Computed values

Calculations on BiCdSbSr$_{2}$ (Cmc2$_{1}$, no. 36) with MACE-MPA-0 (machine-learned potential) yield a transverse speed of sound in a polycrystal of 1.597 km/s and an elastic Debye temperature of 162.5 K.
Calculations on a Sb atom occupying a Pb lattice site in HgPbSSe (P3m1, no. 156) (with 11.1% antimony) with HSE06 yield a theoretical widest gap near the Fermi level of 1.213 eV and a theoretical gap between filled and empty levels of 0.000 eV.
Calculations on Te substituting for P (site 4 of 6) in RuP3 (P-1) (1 in 36) with rev-vdW-DF2 (remark: doubtful: it includes the strain energy of another functional's geometry) yield a substitution energy of 2.91 eV.
With HSE06, we obtain for arsenopyrite-type RhP2 (P21/c) a theoretical smallest direct gap of 1.157 eV.
With r²SCAN, we obtain for Zn substituting for Pd in TiPdSi (Pnma) (25% Zn) a lattice constant a of 6.335 Å, a lattice constant b of 3.754 Å, a lattice constant c of 7.401 Å, a mean distance from the doped site to its 12 nearest neighbours of 2.751 Å and a change in volume per atom of -0.193 %.
With EAM (force field), we obtain for Au$_{3}$Cu$_{2}$ (C2/m, no. 12) a bulk modulus of 214 GPa.
Calculations on a Cd atom occupying a Zn lattice site in chalcopyrite As$_{2}$SiZn (substitution level 1/8) with TASK yield a theoretical widest gap near the Fermi level of 1.928 eV and a theoretical gap between filled and empty levels of 1.928 eV. When undoped As2SiZn (I-42d) is measured, the band gap is 1.7 eV.
Calculations on a Pd atom occupying a Cd lattice site in zinc-blende CdTe (F$\bar{4}$3m, no. 216) (substitution level 1/16) with r²SCAN yield a lattice constant a of 6.519 Å, a mean distance from the doped site to its 4 nearest neighbours of 2.650 Å and a change in volume per atom of -1.721 %.
With HSE12+SOC, we obtain for the (100) surface of Y2IrNi (P21/m) (15.6 Å film) a density of states within about 0.2 eV of the Fermi level of 0.389 states/eV per atom.
With PBEsol, we obtain for a neutral Ta vacancy (site 1 of 2) in C$_{6}$HfNb$_{3}$Ta$_{2}$ (P3m1, no. 156) (pure-element reservoirs, 48-atom supercell) a formation energy of 6.01 eV.
With PBEsol, we obtain for a Ga atom occupying an Al lattice site in AlIn$_{6}$N$_{7}$ (R3m, no. 160) (substitution level 1/4) (remark: doubtful: it includes the strain energy of another functional's geometry) a substitution energy of 1.43 eV.
With HSE06, we obtain for Ge substituting for P (site 2 of 2) in GaAl5P3Sb3 (Pmm2) (1 in 6) a theoretical widest gap near the Fermi level of 0.618 eV and a theoretical gap between filled and empty levels of 0.000 eV.